DFT results

With GGA-PBEsol, we obtain for YAlSi [Cmcm] a formation enthalpy of -0.69 eV/atom.
With optB86b-vdW, we obtain for Ga2AlAs3 [P3m1] (remark: doubtful: it includes the strain energy of another functional's geometry) a formation enthalpy of -0.37 eV/atom.
With r²SCAN, we obtain for W2Mo (110) [Cmme] (6.4 Å thick) (remark: doubtful: it includes the strain energy of another functional's geometry) a surface energy of 3.69 J m-2.
With GGA-PBEsol, we obtain for CoPd [Pmmm] a cell parameter a of 2.645 Å, a lattice constant b of 3.540 Å, a c-axis lattice parameter of 8.138 Å, a mass density of 10.81 g cm⁻³, an average nearest-neighbor distance ⟨d_NN⟩ of 2.468 Å and a minimum atomic pair distance r_min of 2.313 Å.
With PBE0@PBE, we obtain for ordered Sn0.5Ge0.5O2 (010) [P2_1/c] (7.5 Å thick) a calculated electronic band gap of 3.21 eV.
Calculations on Co3NiSi8 [Pm-3m] with GGA-PBE (remark: doubtful) yield a formation energy referenced to the Fm-3m phases of NiSi2 and CoSi2 of -21.57 meV per atom.
Calculations on face-centered cubic Au with PBE+SOC yield a N(E) within ~0.2 eV of E_F of 0.295 states/eV per atom and a mean magnitude of the group velocity on the Fermi surface of 13.01 10⁵ m/s.
With MS2, we obtain for zinc-blende GaP [F-43m] (remark: doubtful: it includes the strain energy of another functional's geometry) a formation enthalpy of -0.41 eV/atom. In the lab, it shows a formation enthalpy of -100 kJ/mol (298 K, thermochemical tables).
Calculations on a chlorine dopant on an oxygen site (next to 2 Ti) in orthorhombic BaTiO3 (8.33% Cl-doped) with PBE0 (remark: doubtful) yield a total spin magnetic moment of the cell of 0.500 μB and a max. atomic spin moment m_s of 0.171 μB.
Calculations on a neutral aluminum monovacancy (site 2 of 5) in CuAl5 [P-3m1] (simulation box of 48 atoms) with LDA yield a N(E) within ~0.4 eV of E_F of 0.376 states/eV per atom.
With GGA-PBE, we obtain for Zr2Rh2BiSb (11-20) [R3m] (9.0 Å thick) a calculated lowest direct band-gap energy E_dir of 0.224 eV.
Calculations on a (110)-oriented film of HfSnS4 (roughly 8 Å in thickness, a {100} face of the cubic parent, outermost sulfur substituted with selenium) with GGA-PBEsol yield a calculated electronic band gap of 0.73 eV.
With SevenNet-l3i5 (machine-learned potential), we obtain for Ti2TaNbO8 [Pm] a cell volume per atom of 11.5 Å³ per atom.
With r²SCAN, we obtain for an atomically thin sheet of MgAl2H8 an ionization potential of 8.17 eV.
With GGA-PBEsol, we obtain for rock-salt YSb (001) (18.4 Å thick) a work function Φ of 4.25 eV.
With HSE06, we obtain for the (100) surface of ScIn3Te4 [I-42m] (12.4 Å film) an EA of 4.46 eV.
With GGA-PBEsol, we obtain for ordered Hf0.5Ti1.5N (010) [Amm2] (3.5 Å thick) an average nearest-neighbor distance ⟨d_NN⟩ of 2.038 Å, a geometric slab thickness excluding atomic radii of 2.562 Å and a minimum atomic pair distance r_min of 1.997 Å.
With PBE+D3, we obtain for Se substituting for I in Sr2H3I [P-3m1] (1 in 4) (remark: doubtful: the run may have ended in a false, metastable or unconverged electronic or spin state) a calculated max. energy gap near E_F of 2.237 eV.
Calculations on a tin dopant on a gallium site in GaN [Cmc2_1] (-1.2% biaxial strain in the (11-20) plane, 1/16 doping) with AM05 (remark: doubtful: it includes the strain energy of another functional's geometry) yield a substitution energy of 3.18 eV.
With SCAN, we obtain for GeSiS2O2 [C2] (remark: doubtful: it includes the strain energy of another functional's geometry) a formation energy referenced to the I-4 phases of GeSiO4 and GeSiS4 of 64.34 meV per atom.
With RPBE, we obtain for the (0001) surface of beta-Si3N4 [P63/m] (4.4 Å film) (remark: doubtful: it includes the strain energy of another functional's geometry) a surface energy of 2.62 J m-2. In the lab, Si3N4 (phase not stated) shows a mean surface energy of 1.8 J/m² (clean powder surface).
With GGA-PBEsol, we obtain for a neutral arsenic monovacancy (site 5 of 7) in Ga3B4As7 [Cm] (simulation box of 42 atoms) (remark: doubtful: the moment doesn't fit the electron count, so bands are partly filled on this k-mesh) a total spin magnetic moment of the cell of 1.409 μB and a max. atomic spin moment m_s of 0.262 μB.
Calculations on a (111)-oriented film of TiH2 (approximately 8 Å thick, with I on the outermost H sites) with GGA-PBE yield a height difference Δz between the highest and lowest atoms of 9.339 Å and a distance from a substituted site to the nearest host atom in the film of 2.715 Å.
Calculations on Ti3HfCN3 [R3m] with GGA-PBE yield a N(E) within ~0.2 eV of E_F of 0.361 states/eV per atom.
With HSE06, we obtain for Ge2BiSbTe5 (010) [Cm] (9.2 Å thick) (remark: doubtful: differences from other cells or methods may come from unequal k-meshes, smearings or other settings) a calculated lowest direct band-gap energy E_dir of 0.460 eV.
Calculations on the neutral oxygen interstitial in HfSiC2 [Cmc2_1] ((10-10) biaxial strain ε = +1.5% (indexed on the ordered crystal's axes), 32 atoms per cell, elemental reference states) with GGA-PBEsol yield an energy of formation of -2.09 eV.
Calculations on a bromine dopant on a tellurium site (next to 1 Ag, 1 Al and 2 Cd) in AgCd2AlTe4 [Pmm2] (1 in every 16 substituted) with r2SCAN+D3(BJ)-ATM yield a N(E) within ~0.4 eV of E_F of 0.086 states/eV per atom.
Calculations on the (001) surface of B20 CoGe [P213] (7.0 Å film) with GGA-PBE yield an average nearest-neighbor distance ⟨d_NN⟩ of 2.360 Å, a geometric slab thickness excluding atomic radii of 5.518 Å and a minimum atomic pair distance r_min of 2.326 Å.
With optB88-vdW, we obtain for NbVN2 [Pmm2] (remark: doubtful: the average over energy may be far from the value at the Fermi level itself, and can even change the other way) a N(E) within ~0.4 eV of E_F of 0.197 states/eV per atom.
With PBE+D3(BJ), we obtain for 4H-SnS2 a cell volume per atom of 22.5 Å³ per atom.
With r²SCAN, we obtain for HfTiNi2Sn2 (110) [Pmn2_1] (11.5 Å thick) an ionization potential of 4.15 eV.
Calculations on Na4MgTe2BrCl [I4mm] with PBE+D3(BJ) yield an electron effective mass m* of 0.34 m0.